Simulation summary

formula  space group  case  expt.  theory  remark  result
La2Pt3InSi4  C222  -  -  r2SCAN+SOC  -  DOS within ~0.4 eV of E_F 0.301 states/eV per atom
Bi3TeSe3  P21/m  molybdenum incorporated on the bismuth sublattice (next to 4 Se and 2 Te), on 1 of 12 sublattice sites  -  HSE06  -  total magnetic moment per cell 3.777 Bohr magnetons; largest atomic spin magnetic moment 2.588 Bohr magnetons
SnGeSTe  Pm  free-standing 2D crystal, N = 2 layers  -  SCAN+rVV10  doubtful  ionisation energy 5.03 eV
Ru2Si  Pnma  (010) surface, 8.0 Å film  -  r²SCAN  -  average distance from each atom to its closest neighbor 2.408 Å; extent of the slab's atomic coordinates along the surface normal 6.037 Å; smallest interatomic separation 2.373 Å
Cr3C2  R-3c  V substituting for Cr, 1 in 24  -  PBEsol  doubtful: the cells may be in different spin or electronic states, so their differences needn't come from the stated change  ΔE_sub -0.79 eV
Y2IrIn  P4/mmm  (110) surface, 7.3 Å film  -  HSE06  -  DOS within ~0.2 eV of E_F 0.662 states/eV per atom
Ba4GeTeBr2  P2/m  -  -  SevenNet-l3i5 (machine-learned potential)  -  ΔE_f -1.54 eV atom⁻¹
Hf3ZrCo2  Pmc21  -  -  PET-OMat-S (machine-learned potential)  without LO-TO splitting  maximum zone-center phonon frequency (no LO-TO splitting) 228 cm^-1
SrPb4Se2S3  Immm  -  -  PBEsol  -  mixing energy relative to SrPb4Se5 and SrPb4S5 in the Immm structure 15.72 meV/atom
Ti3Ag  P4/nmm  -  Ti3Ag (P4/mmm): volume 17.31 Å³/atom (diffraction)  EAM (force field)  -  V/N 17.8 Å³ per atom
AuAg5Zn6  P-1  neutral Au-on-Ag antisite (site 3 of 3), 24-atom cell  -  PBEsol  doubtful: a label or description may not fit the structure that was computed  mean radial shift ⟨Δr⟩ of the defect's first neighbours (negative if inward) 0.003 Å
HfTiMoCo  F-43m  neutral titanium-site vacancy, vs. pure elements, 32 atoms/cell  -  r²SCAN  doubtful: the cells may be in different spin or electronic states, so their differences needn't come from the stated change  formation energy 4.33 eV
CaSc4Pd5  -  thin film exposing the (110) face, thickness: approx. 9 Å, indexing: ordered cell, substitution: Ba for outermost Ca  -  r²SCAN  -  DOS within ~0.2 eV of E_F 0.620 states/eV per atom
Pt3Te8  R-3  (0001) facet, 10.8-Å-thick slab  -  HISS  -  DOS within ~0.2 eV of E_F 0.306 states/eV per atom
Pt5Ag6  -  (100) film, about 9 Å thick ({211} on the underlying cubic axes), with Pd for the outermost Pt  -  HSE03  -  vacuum work function 4.68 eV
CaO  P63/mmc  (11-20) facet, 9.9-Å-thick slab  bulk CaO (phase not stated): smallest direct gap 6.88 eV (2 K, at X)  HISS  -  computed direct band gap 4.293 eV
RuO2  P42/mnm  silicon incorporated on the oxygen sublattice, on 1 of 16 sublattice sites  -  MS2  doubtful: it includes the strain energy of another functional's geometry  ΔE_sub 5.99 eV
β-Mg2SiO4  -  silver incorporated on the silicon sublattice, on 1 of 8 sublattice sites  -  HSE06  -  ΔE_sub 12.78 eV
InGa3N2As2  P3m1  (11-20) surface, 9.1 Å film  -  TM  doubtful: the gap is so narrow that the bands may be crossed or inverted  computed energy band gap 0.14 eV
Mg2ZrRh  I4/mmm  (100) facet, 6.4-Å-thick slab  -  PBEsol  -  DOS within ~0.2 eV of E_F 0.923 states/eV per atom
Ta2SnSe4  Imm2  (100) facet, 5.1-Å-thick slab  -  r²SCAN  -  DOS within ~0.2 eV of E_F 0.328 states/eV per atom
NiCuS4  C2/c  free-standing 2D crystal, N = 2 layers  -  r2SCAN+rVV10  -  cleavage energy 0.31 J m⁻²
MgAuCu2  I4/mmm  -  -  HSE06  -  bulk elastic modulus 104 GPa
As3Se2SCl3  R3  -  -  MACE-MPA-0+D3(BJ) (machine-learned potential)  -  ΔE_f -0.45 eV atom⁻¹
TiMo3N4  P63/mmc  O substituting for N (next to 6 Mo), 1 in 16  -  r²SCAN  -  DOS within ~0.4 eV of E_F 0.462 states/eV per atom
CaCu2P2  I4/mmm  arsenic incorporated on the phosphorus sublattice, on 1 of 18 sublattice sites  -  LDA  doubtful: it includes the strain energy of another functional's geometry  ΔE_sub 0.25 eV
Pd2Au8Ag  -  (110) film, about 8 Å thick (on the ordered crystal's own axes)  -  HSE06  -  DOS within ~0.2 eV of E_F 0.199 states/eV per atom
Ni3C  R-3c  F substituting for C, 1 in 8  -  HISS  doubtful: the average over energy may be far from the value at the Fermi level itself, and can even change the other way  DOS within ~0.4 eV of E_F 0.297 states/eV per atom
SrZnSn2  P21/m  (010) facet, 11.3-Å-thick slab  -  BEEF-vdW  doubtful: it includes the strain energy of another functional's geometry  γ_surf 0.49 J m⁻²
Mn4FeNi5  P4/mmm  (101) surface, 10.7 Å film  -  r2SCAN+rVV10  -  net magnetic moment μ 2.29 μB per atom
Au3Ag7Zn  P3  lithium incorporated on the gold sublattice, on 1 of 9 sublattice sites  -  r²SCAN  -  cell length a 5.724 Å; lattice constant c 6.955 Å; mean dopant–neighbour distance over the 10 closest atoms 2.824 Å; relative change in volume per atom -0.350 %
CdZn3Te4  P-4m2  -  -  HSE06  -  computed largest gap near E_F 1.968 eV; computed HOMO-LUMO energy gap ΔE_HL 1.968 eV